According to hybrid DFT (HSE06), Na3MnCl6 [P21/c] has a calculated smallest direct gap of 1.88 eV.
According to hybrid DFT (HSE06), 1T-tin(IV) selenide [P-3m1] has a calculated smallest direct gap of 1.85 eV, a calculated band gap with SOC of 1.21 eV and a calculated minimum direct band gap with spin-orbit coupling of 1.83 eV. Experiment gives it a smallest direct gap of 1.62 eV (CdI2 type (C6), direct transition, optical absorption) and a band gap of 0.97 eV (CdI2 type, single crystal, 300 K, indirect, forbidden transitions, optical absorption edge).
According to hybrid DFT (HSE06), Ba₁₀MgMn₆O₂₄F₂ [P1] has a calculated smallest direct gap of 2.72 eV.
According to DFT (r2SCAN), BaCaBi₄O₈ [R3m] has a calculated smallest direct gap of 2.08 eV and a calculated band gap with SOC of 1.25 eV.
At the hybrid DFT (HSE06) level, Na3FeIn2O6 [C2/m] shows a calculated smallest direct gap of 3.66 eV.
At the hybrid DFT (HSE06) level, RbFeNbS₃ [P2₁/m] shows a calculated smallest direct gap of 0.77 eV.
At the hybrid DFT (HSE06) level, Rb2CoI4 [P21/m] shows a calculated smallest direct gap of 3.44 eV and a calculated band gap with SOC of 3.21 eV.
At the hybrid DFT (HSE06) level, RbBe₂F₅ [C2] shows a calculated smallest direct gap of 9.60 eV and a calculated band gap with SOC of 9.59 eV.
According to hybrid DFT (HSE06), C22H28Cl6O9 [R3m] has a calculated smallest direct gap of 5.59 eV and a calculated band gap with SOC of 5.56 eV.
At the hybrid DFT (HSE06) level, Br₃Cl [P-1] shows a calculated smallest direct gap of 3.06 eV and a calculated band gap with SOC of 2.90 eV.
According to GW (G₀W₀@r2SCAN), Sr₃In₂P₄ [Pnnm] has a calculated smallest direct gap of 1.54 eV, a Z(VBM) of 0.75, a spectral weight of the quasiparticle peak at the CBM of 0.78, a calculated band gap with SOC of 1.53 eV and a calculated minimum direct band gap with spin-orbit coupling of 1.53 eV.
At the hybrid DFT (HSE06) level, C14H12Cl2CuN4S2 [P21] shows a calculated smallest direct gap of 2.44 eV.
According to hybrid DFT (HSE06), AgClO4·H2O [Pbca] has a calculated smallest direct gap of 4.96 eV and a calculated band gap with SOC of 4.90 eV.
At the hybrid DFT (HSE06) level, Mo₂SBr₂ [Cmcm] shows a calculated smallest direct gap of 1.79 eV and a calculated band gap with SOC of 1.79 eV. Measurements on it find a band gap of 1.64 eV (single crystal, 298 K, cleaved surface, p-type, scanning tunneling spectroscopy).
According to hybrid DFT (HSE06), C₁₀H₈AuCl₂N₃O₃ [C2/c] has a calculated smallest direct gap of 2.69 eV, a calculated band gap with SOC of 2.75 eV and a calculated minimum direct band gap with spin-orbit coupling of 2.75 eV.
According to DFT (r2SCAN), AgPtRhO₄ [Imma] has a calculated smallest direct gap of 1.12 eV and a calculated band gap with SOC of 1.04 eV.
According to hybrid DFT (HSE06), SrBi2S4 [R-3m] has a calculated smallest direct gap of 1.76 eV, a calculated band gap with SOC of 1.10 eV and a calculated minimum direct band gap with spin-orbit coupling of 1.10 eV.
At the hybrid DFT (HSE06) level, Rb₂NbBr₆ [I4/mmm] shows a calculated smallest direct gap of 1.45 eV.
According to r2SCAN+rVV10, K₂PbHgI₆ [P1] has a calculated smallest direct gap of 2.06 eV and a calculated band gap with SOC of 1.63 eV.
According to hybrid DFT (HSE06), CePaV₂O₈ [C2] has a calculated smallest direct gap of 1.52 eV and a calculated band gap with SOC of 1.42 eV.
According to hybrid DFT (HSE06), Sc₂Te₅O₁₃ [P-1] has a calculated smallest direct gap of 4.26 eV, a calculated band gap with SOC of 4.05 eV and a calculated minimum direct band gap with spin-orbit coupling of 4.23 eV.
According to hybrid DFT (HSE06), Cs₂CdSnF₆ [P4/mmm] has a calculated smallest direct gap of 3.30 eV, a calculated band gap with SOC of 1.95 eV and a calculated minimum direct band gap with spin-orbit coupling of 3.05 eV.
According to GW (G₀W₀@r2SCAN), Mg₃CdTe₄ [P-43m] has a calculated smallest direct gap of 3.39 eV, a Z(VBM) of 0.78, a spectral weight of the quasiparticle peak at the CBM of 0.81, a calculated band gap with SOC of 3.14 eV and a calculated minimum direct band gap with spin-orbit coupling of 3.14 eV. As measured, Mg3CdTe4 (alloy, F-43m) has a band gap of 2.8 eV (film).
At the hybrid DFT (HSE06) level, TlCuPdCl₆ [C2] shows a calculated smallest direct gap of 1.57 eV.
According to hybrid DFT (HSE06), BaZn₃ScGaO₇ [P6₃mc] has a calculated smallest direct gap of 4.15 eV and a calculated band gap with SOC of 4.14 eV.
According to hybrid DFT (HSE06), Rb₂LaBiTe₄ [P2/m] has a calculated smallest direct gap of 2.22 eV, a calculated band gap with SOC of 1.40 eV and a calculated minimum direct band gap with spin-orbit coupling of 1.55 eV.
At the hybrid DFT (HSE06) level, Cs₃Pa₂UAs₆ [C2/m] shows a calculated smallest direct gap of 1.35 eV.
At the r2SCAN+U level, AlNpF6 [Fm-3m] shows a calculated smallest direct gap of 2.78 eV and a calculated band gap with SOC of 2.51 eV.
According to hybrid DFT (HSE06), RbF₃ [P2₁2₁2₁] has a calculated smallest direct gap of 4.34 eV and a calculated band gap with SOC of 4.33 eV.
According to hybrid DFT (HSE06), samarium chromate(V) (SmCrO₄) [I4₁22] (remark: 4f levels left out) has a calculated smallest direct gap of 2.28 eV.
According to hybrid DFT (HSE06), CsSO3F [P21/c] has a calculated smallest direct gap of 7.42 eV and a calculated band gap with SOC of 7.42 eV.
At the hybrid DFT (HSE06) level, Mn2AtCl3 [P-3m1] shows a calculated smallest direct gap of 3.43 eV and a calculated band gap with SOC of 2.82 eV.